| formula | symmetry | case | theory | remark | result | experiment |
|---|---|---|---|---|---|---|
| YAgSb2 | P4/nmm | (103) surface | r2SCAN | - | work function 4.29 eV | - |
| Ta6Co7 | R-3m | - | r2SCAN | - | magnetic moment 0.00 μB/atom | - |
| PdPtGe₂ | #11 | - | r2SCAN | - | volume 16.3 Å³/atom | - |
| Zn₂Fe₃GaO₈ | #166 | - | r²SCAN+U | - | calculated least direct gap 1.90 eV; calculated band gap with spin-orbit coupling 1.89 eV | - |
| Cu₂CdSiSeS₃ | #8 | - | r2SCAN | - | lattice thermal conductivity along a at 300 K by the Boltzmann equation in r2SCAN 4.42 W/(m K); lattice thermal conductivity along b at 300 K by the Boltzmann equation in r2SCAN 4.28 W/(m K); lattice thermal conductivity along c at 300 K by the Boltzmann equation in r2SCAN 3.60 W/(m K); free path beyond which half of the heat is carried at 300 K by the Boltzmann equation in r2SCAN 124.6 nm; mean lattice thermal conductivity with one isotope of each element at 300 K by the Boltzmann equation in r2SCAN 3.92 W/(m K); share of the heat-carrying phonons' scattering that is by four-phonon collisions at 300 K by the Boltzmann equation in r2SCAN 15.9 % | - |
| Tl4SiS4 | Cc | - | G0W0 with spin-orbit coupling | - | calculated band gap 2.92 eV | Tl4SiS4 (phase not stated): band gap = 2.2 eV |
| CaScO(BO₃) | #62 | - | Boltzmann equation in the hybrid HSE06 | - | share of the lattice thermal conductivity that is tunnelling between modes at 300 K by the Boltzmann equation in HSE06 21.53 %; ratio of the best direction's lattice thermal conductivity to the worst's at 300 K by the Boltzmann equation in HSE06 1.72; lattice thermal conductivity in its worst direction at 300 K by the Boltzmann equation in HSE06 2.42 W/(m K); mean width of the phonons, as a share of their frequency, in HSE06 at 300 K 4.7 %; mean lattice thermal conductivity at 300 K by the Boltzmann equation in HSE06 3.17 W/(m K) | - |
| InSbS₃ | #11 | - | r²SCAN+rVV10 | - | bulk modulus 41 GPa | - |
| HfZrTaW₃ | #160 | spin-orbit: if heavy | the bands' velocities (r²SCAN, with PBEsol's spin-orbit correction) | - | plasma energy in r2SCAN, with any correction for spin-orbit coupling 3.81 eV | - |
| Ag2CdGeS4 | Pmn21 | - | r2SCAN | - | electronic permittivity 6.29; lowest optical vibration at Γ 29 cm⁻¹; highest vibration at Γ, with the longitudinal shift 400 cm⁻¹; mean frequency of the polar vibrations 166 cm⁻¹ | - |
| olivine-type calcium orthogermanate | - | - | Boltzmann equation in r²SCAN | - | share of the lattice thermal conductivity that is tunnelling between modes at 300 K by the Boltzmann equation in r2SCAN 5.37 %; ratio of the best direction's lattice thermal conductivity to the worst's at 300 K by the Boltzmann equation in r2SCAN 1.58; lattice thermal conductivity in r2SCAN at 300 K in the worst direction 5.09 W/(m K); mean width of the phonons, as a share of their frequency, at 300 K by the Boltzmann equation in r2SCAN 1.56 %; mean lattice thermal conductivity at 300 K by the Boltzmann equation in r2SCAN 7.04 W/(m K) | Ca2GeO4 (cunyite, Pnma): thermal conductivity = 0.03 W/(cm K) (298 K, Cr4+-doped laser crystal) |
| Sr2AgAl3 | Cm | - | r2SCAN | - | resistivity times mean free path 20.0 10⁻¹⁶ Ω m²; resistivity times mean free path, along the best axis 13.9 10⁻¹⁶ Ω m²; resistivity times mean free path, along the worst axis 36.3 10⁻¹⁶ Ω m²; spin polarisation of the current, negative for the minority spin 0.00 % | - |
| SnIrO4 | Cmmm | - | r²SCAN+DMFT at 600 K, paramagnetic, with an assumed rate for phonons | - | resistivity at 600 K by DMFT 1225 μΩ cm | - |
| La₂OSe₂ | #14 | (011) face | r²SCAN+rVV10 | - | ionization potential 5.27 eV | - |
| Sc₅Nb₂C₇ | #65 | - | PBEsol | the magnetic order is undecided | magnetic moment 0.10 μB/atom | - |
| Fe₅Pt₄ | #139 | - | r2SCAN | - | ratio of the second-greatest to the greatest of the three principal plasma energies 0.89; share of sunlight that a flat surface absorbs 35 %; transmittance of daylight through a film 10 nm thick 17 %; plasmonic quality −ε1/ε2 at 633 nm 0.11; reflectance at 633 nm 61 %; contrast of the reflectance between polarisations at 633 nm 1 points | - |
| Y₂B₃ | #63 | - | r2SCAN | - | bulk modulus 90 GPa | - |
| YTaB₄ | #191 | - | r2SCAN | - | shear modulus 226 GPa; Young's modulus 512 GPa | - |
| InSnS₃ | #148 | - | r²SCAN+rVV10 | - | density 4.63 g/cm³; energy above competing phases 130 meV/atom; cohesive energy 3.59 eV/atom | - |
| Mn₂CrSbO₆ | #14 | - | HSE06 | - | calculated band gap 3.49 eV | - |
| Sc₃Ru₂Au | #123 | (001) face | r2SCAN | - | surface energy 1.44 J/m2 | - |
| BaAg₂Te₂ | #62 | - | r2SCAN | - | volume 30.4 Å³/atom | - |
| manganese titanate-I | - | - | r²SCAN+U with independent particles and r²SCAN+U's gap, at long wavelengths | - | long-wave birefringence by independent particles 0.129; long-wave refractive index by independent particles 2.38 | size of the birefringence = 0.27 (pyrophanite, at 589 nm), refractive index = 2.441 (pyrophanite, single crystal, at 671 nm, in the basal plane, natural mineral) |
| Sc₂PbS | #166 | - | r2SCAN | - | formation energy -1.30 eV/atom | - |
| SrIr₂In₂ | #139 | (102) face | r²SCAN+rVV10 | - | surface energy 1.37 J/m2 | - |
| MgHg₂Se₃ | #44 | - | r²SCAN+rVV10 | - | volume 27.9 Å³/atom | - |
| Ba₃W₂O₉ | #15 | gap: HSE06, wavelength: 589, thickness: 500 | r²SCAN with independent particles and HSE06's gap, where absorption reaches 1 per μm | - | photon energy at which absorption reaches 1 per μm 4.57 eV | - |
| Sm3CuSiS7 | P63 | - | r²SCAN+rVV10 | - | bulk modulus 78 GPa | - |
| ScNbO₄ (scandium niobate) | #12 | - | r2SCAN | - | density 4.08 g/cm³; energy above competing phases 21 meV/atom; cohesive energy 6.98 eV/atom | - |
| AgZnInSe₃ | #122 | - | DD-r²SCANH with spin-orbit coupling | - | excess of the least direct gap over the band gap by DD-r2SCANH 0.00 eV | - |
| ilmenite nickel titanate | #148 | - | r2SCAN | - | magnetic moment 0.00 μB/atom | saturation moment per atom = 0.446 μB (in a saturating field, 1.5 K, pulsed-field magnetisation) |
| CaZr(AsO₄)₂ | #119 | - | HSE06 | - | lattice thermal conductivity in HSE06 at 300 K in the best direction 10.79 W/(m K) | - |